DFT results

- Li2Cd2Sn (P4/mbm, tetragonal): GGA-PBEsol average volume per atom 19.7 Å^3/atom
- ZrCuSi (P4/nmm, tetragonal): r²SCAN average volume per atom 15.6 Å^3/atom
- B2 HfOs: r²SCAN average volume per atom 17.1 Å^3/atom; vs experimental value: volume = 16.99 Å³/atom (diffraction)
- SrHg2Al2 (I4/mmm, tetragonal): r²SCAN average volume per atom 23.4 Å^3/atom
- NaAlO2 (Fd-3m, cubic): r²SCAN average volume per atom 15.7 Å^3/atom
- TiVH3 (Cmmm, orthorhombic), ISPIN = 1: r²SCAN average volume per atom 7.5 Å^3/atom
- Cs2LiPrBr6 (Fm-3m): r2SCAN+rVV10 average volume per atom 34.7 Å^3/atom
- Ag6AsI3 (R-3c, rhombohedral): r2SCAN+D4 average volume per atom 27.9 Å^3/atom
- CuAl2 (Pnma, orthorhombic): LDA average volume per atom 14.2 Å^3/atom; vs experimental value: CuAl2 (I4/mcm): volume = 14.96 Å³/atom (diffraction)
- Rb2PdI2Br4 (I4/mmm, tetragonal): r2SCAN+rVV10 average volume per atom 33.4 Å^3/atom; vs experimental value: volume = 35.45 Å³/atom (diffraction)
- KTh2N3 (Immm): GGA-PBEsol average volume per atom 17.7 Å^3/atom
- KNa4Au (P4/mmm, tetragonal): r²SCAN average volume per atom 34.5 Å^3/atom